crystal	symmetry	case	measured	method	remark	result
Ag2MnTeO6	P6322	-	-	r2SCAN+U+rVV10	-	shear modulus G 25 GPa; modulus of elasticity in tension 69 GPa
Be<sub>9</sub>(SeO<sub>5</sub>)(SeO<sub>4</sub>)<sub>8</sub>	P1, No. 1	-	-	HSE06	-	theoretical energy gap 4.93 eV
BaSrMgMoO6	F-43m	-	-	TASK	-	theoretical direct–fundamental bandgap difference (TASK) 0.06 eV
FeNiP	Pnma, No. 62	(110) surface plane	-	r2SCAN	-	electron work function 4.77 eV
SrZrSb	P4/nmm	-	-	r2SCAN+rVV10	-	ρ 5.72 g cm⁻³; cohesive energy E<sub>c</sub> 4.45 eV per atom; density of states at the Fermi energy 0.328 per eV per atom
Ti<sub>2</sub>PdBi	I4/mmm, No. 139	-	-	r2SCAN	the magnetic order is undecided	site magnetic moment (max.) 0.85 Bohr magnetons; magnetic polarization J 0.28 T; magnitude of the spin polarisation P at the Fermi energy 55 %; energy of the lowest non-ferromagnetic order relative to the ferromagnetic state 1.3 meV per magnetic atom
CuAl2-type Ta2Ni	I4/mcm	-	-	r2SCAN	-	ρ 15.06 g cm⁻³; E<sub>compound</sub> − E<sub>competing</sub> phases -58 meV per atom; cohesive energy E<sub>c</sub> 7.11 eV per atom; density of states at the Fermi energy 0.85 per eV per atom
K2NiF4-type Sr<sub>2</sub>ZrO<sub>4</sub>	-	-	-	r2SCAN	-	atomic volume 15.5 Å³/atom
GdUO4	I41/amd	-	-	HSE06	-	theoretical direct band gap 2.51 eV
Bi<sub>2</sub>MgTe<sub>4</sub>	C2/m, No. 12	(101) surface plane	-	r2SCAN+rVV10	-	surface energy σ 0.42 J/m²
MgTiSi<sub>2</sub>Te<sub>6</sub>	R3, No. 146	-	-	r2SCAN	-	ρ 4.79 g cm⁻³; E<sub>compound</sub> − E<sub>competing</sub> phases 20 meV per atom; cohesive energy E<sub>c</sub> 3.44 eV per atom
Cs<sub>12</sub>Ag<sub>5</sub>BiAuTa<sub>5</sub>Te<sub>20</sub>Se<sub>4</sub>	F222, No. 22	-	-	r2SCAN+rVV10	-	magnetization M 0.00 μB/atom
KCrO<sub>3</sub>F (potassium fluorochromate)	P1, No. 1	-	-	r2SCAN	-	formation energy -2.19 eV per atom
NaMg<sub>7</sub>GeV<sub>15</sub>O<sub>32</sub>	P1, No. 1	-	-	r2SCAN+U	-	bulk elastic modulus 171 GPa
CaTi<sub>3</sub>O<sub>5</sub>	P2<sub>1</sub>/m, No. 11	-	-	r2SCAN+U	-	ρ 4.39 g cm⁻³; E<sub>compound</sub> − E<sub>competing</sub> phases 47 meV per atom
Pd<sub>2</sub>Ag	I4/mmm, No. 139	-	-	r2SCAN	-	ρ 11.35 g cm⁻³; E<sub>compound</sub> − E<sub>competing</sub> phases 12 meV per atom; cohesive energy E<sub>c</sub> 3.73 eV per atom; density of states at the Fermi energy 0.74 per eV per atom
La<sub>2</sub>YAlBr<sub>3</sub>	P4/mmm, No. 123	(100) surface plane	-	r2SCAN	on the LaYAlBr side of (100), nearest to Al	adsorption energy ΔE<sub>ads</sub> of H<sub>2</sub> dissociated into neighboring fragments, calculated with r2SCAN -0.93 eV
Li4Sr2CaSi2N6	C2/m	-	-	PBEsol ΔSCF, scaled to measurement	-	estimated position of the lowest-energy 4f–5d absorption of trivalent cerium 1.72 eV
RbY<sub>3</sub>Hf<sub>2</sub>O<sub>9</sub>	P2<sub>1</sub>/m, No. 11	-	-	PBEsol	-	atomic volume 13.9 Å³/atom
BaO (barium oxide)	P-6m2, No. 187	-	BaO (Fm-3m): cohesive energy = 235 kcal/mol (six-coordinate structure); BaO (halite type, Fm-3m): density = 6.02 g/cm³	r2SCAN	-	ρ 6.20 g cm⁻³; E<sub>compound</sub> − E<sub>competing</sub> phases 116 meV per atom; cohesive energy E<sub>c</sub> 5.08 eV per atom
CuO<sub>2</sub> (copper peroxide)	Pnnm, No. 58	-	-	HSE06	-	theoretical energy gap 0.00 eV
Li<sub>2</sub>V<sub>7</sub>Si<sub>4</sub>S<sub>16</sub>	P1, No. 1	-	-	r2SCAN+rVV10	-	shear modulus G 40 GPa; modulus of elasticity in tension 102 GPa
Cs<sub>2</sub>Rb<sub>6</sub>K<sub>4</sub>Na<sub>2</sub>Si<sub>4</sub>Te<sub>3</sub>F<sub>24</sub>	R-3m, No. 166	-	-	r2SCAN	-	magnetization M 0.00 μB/atom
PtSnSe	Pca2<sub>1</sub>, No. 29	-	-	HSE06	-	theoretical direct band gap 0.90 eV; theoretical band gap including spin-orbit coupling 0.71 eV